Computed values

| Crystal | Space group | System | Functional | Remark | Result | expt. |
|---|---|---|---|---|---|---|
| BaCa3H4Mg4Sb4 | I4mm, No. 107 | - | r²SCAN | - | bulk modulus 39 GPa | - |
| Au2Li7 | P-31m, No. 162 | - | HSE06 | doubtful: it includes the strain energy of another functional's geometry | energy of formation -0.25 eV/atom | - |
| WAlO4 | Cmmm | - | HSE06 | - | volume 9.8 Å³/atom | WAlO4 (C2/m): volume = 9.78 Å³/atom (diffraction) |
| Al2AuGeSr | I4mm, No. 107 | pressure: 1 GPa | r²SCAN | - | volume 20.6 Å³/atom | - |
| NiPt7 | Fm-3m, No. 225 | ferromagnetic (111) planes stacked antiferromagnetically | GGA-PBEsol | - | density 20.32 g/cm³; mean distance to the nearest neighbour 2.738 Å | - |
| Ga3Al2P4As | R3m | +0.5% biaxial strain in the (0001) plane | MS1 | - | hole mass (harmonic mean over directions) 0.259 m_e; energy relative to the unstrained cell 0.625 meV/atom; mean in-plane stress, positive in tension 0.970 GPa | - |
| neon | Fm-3m, No. 225 | - | GLLB-SC | doubtful: the result may owe much to the strain of another method's geometry | calculated band gap 21.62 eV | Ne (Fm-3m): band gap = 21.58 eV (at an unstated temperature, by optical transmission, on a film) |
| gamma-NOTa | - | +0.75% shear deformation between [100] and [010] | GGA-PBEsol | - | hole mass (harmonic mean over directions) 1.058 m_e; energy relative to the unstrained cell 0.138 meV/atom; shear stress 0.435 GPa | - |
| MoO5W | Amm2, No. 38 | pressure: 2 GPa | r²SCAN | - | volume 13.1 Å³/atom | - |
| NbO6VZn | Cm, No. 8 | [100] axis strained uniaxially by -1% | r²SCAN | - | calculated band gap 2.51 eV | - |
| Ni2VPO7 | Cm | spins up-up-down | GGA-PBEsol | - | largest spin moment on one atom 1.533 μB; energy relative to the parallel start -1.230 meV per Ni atom | - |
| Ag2Cu3Pt2 | R3m, No. 160 | - | GGA-PBEsol | - | density of states within about 0.2 eV of the Fermi level 0.358 states/eV per atom | - |